trigonal BaSi2 (under an applied pressure of 1 GPa) was studied in HSE03, where its calculated band gap equals 0.00 eV. As measured, BaSi2 (phase not stated) at ambient pressure has a band gap of 1.3 eV (indirect, approximate). Within WC, lonsdaleite-type Sn (under biaxial strain of -1.5% in the (0001) plane, other dimensions fixed) (remark: without LO-TO splitting) is found to have a highest zone-center phonon frequency of 200 cm-1. When unstrained Sn (beta-Sn, body-centred tetragonal, I41/amd) is measured, the highest zone-centre phonon is 125.1 cm⁻¹ (300 K, Raman scattering). Within r2SCAN meta-GGA, CuPt-ordered In2PAs (R3m) is found to have a lattice constant a of 4.247 Å, a lattice constant c of 20.82 Å, a density of 5.140 g/cm³ and a mean distance to the nearest neighbour of 2.581 Å. Within HISS, Zn2Be2STe3 (Pmm2) is found to have a transverse speed of sound in a polycrystal of 2.675 km/s and an elastic Debye temperature of 311.2 K. Within r2SCAN+D3(BJ), SnPtS4 (C2/m) is found to have a calculated band gap of 1.39 eV. Within GGA-PBEsol, NbCuGe (I4/mmm) is found to have a density of states within about 0.2 eV of the Fermi level of 0.254 states/eV per atom, a shear modulus (Hill average) of 87.63 GPa, a Young's modulus (Hill average) of 226.6 GPa, an elastic constant C11 of 265.0 GPa, an elastic constant C12 of 137.2 GPa and an elastic constant C13 of 139.2 GPa. ScAlSi2O7 (C2) was studied in HSE06 hybrid DFT, where its calculated smallest direct gap equals 6.674 eV. Within DFT-LDA, Sn3TiC4 (P3m1) is found to have a hole mass (harmonic mean over directions) of 0.461 m_e. Cd3BeS4 (P-43m) was studied in GGA-PBEsol, where its static dielectric constant equals 9.5. Ag2V (P6/mmm) was studied in GGA-PBEsol (remark: not the ground state; doubtful), where its resistivity times mean free path, ρλ (mean over directions) equals 18.64 10⁻¹⁶ Ω m², its resistivity times mean free path, ρλ (in the basal plane) equals 35.13 10⁻¹⁶ Ω m², its resistivity times mean free path, ρλ (along c) equals 9.611 10⁻¹⁶ Ω m², its Poisson's ratio (Hill average) equals 0.344, its longitudinal speed of sound in a polycrystal equals 4.823 km/s and its transverse speed of sound in a polycrystal equals 2.351 km/s. Within HSE06 hybrid DFT, RbAu2PSe4 (I222) (at 1.5 GPa) is found to have a lattice constant a of 6.407 Å, a lattice constant b of 8.079 Å, a lattice constant c of 8.674 Å, a density of 6.111 g/cm³, a mean distance to the nearest neighbour of 2.442 Å and a mean distance from the Rb site to its 8 nearest neighbours of 3.566 Å. GaPrSe2 (Pm) was studied in GGA-PBEsol, where its volume equals 22.7 Å³/atom. Within HSE06 hybrid DFT, CaBi2HfO6 (R3) (-2.4% biaxial strain in the (0001) plane) is found to have a calculated band gap of 4.30 eV. Mn3Nb2Ti (P4/mmm) ([100] axis strained by +1%, remaining dimensions unchanged) was studied in SevenNet-l3i5 (machine-learned potential) (remark: without LO-TO splitting), where its highest zone-center phonon frequency equals 288 cm-1. Within r2SCAN meta-GGA, LaY2LuO6 (P3m1) (-1% biaxial strain in the (0001) plane) is found to have a strain normal to the (0001) plane of 1.172 %. CaLi2InS4 (I-42m) was studied in PET-MAD-S 1.6 (machine-learned potential) (remark: without LO-TO splitting), where its highest zone-center phonon frequency equals 395 cm-1. PbFCl-type BiOBr was studied in GGA-PBEsol, where its volume equals 21.1 Å³/atom. Measurements on BiOBr (P4/nmm) find a volume of 20.64 Å³/atom (diffraction). Ga2ScYN4 (P4mm) was studied in r2SCAN meta-GGA (remark: doubtful), where its hole mass (harmonic mean over directions) equals 0.431 m_e. Within LAK, TaScP2 (R-3m) (at the lattice parameters of ScZrP2) is found to have a calculated band gap of 0.00 eV. Mg2STe (P3m1) was studied in PBEsol+D3, where its calculated band gap equals 1.56 eV. EuOH (R-3m) (-3% biaxial strain in the (0001) plane) was studied in PET-OMat-S (machine-learned potential), where its volume equals 13.5 Å³/atom. Within r2SCAN+D3(BJ), WSSe (R3m) (under an applied pressure of 4 GPa) is found to have a lattice constant a of 3.204 Å, a lattice constant c of 18.16 Å, a density of 9.102 g/cm³, a mean distance to the nearest neighbour of 2.436 Å, a shortest distance from Se to its first shell of neighbours of 2.514 Å and a longest distance from Se to its first shell of neighbours of 2.514 Å. Within r2SCAN meta-GGA, TiTaCN (Pmn2_1) is found to have a phonon-limited resistivity at 300 K of 34.2 μΩ cm. Within HISS, CdCN2 (R-3m) ([11-20] axis strained by +1.5%, remaining dimensions unchanged) is found to have a calculated smallest direct gap of 4.263 eV.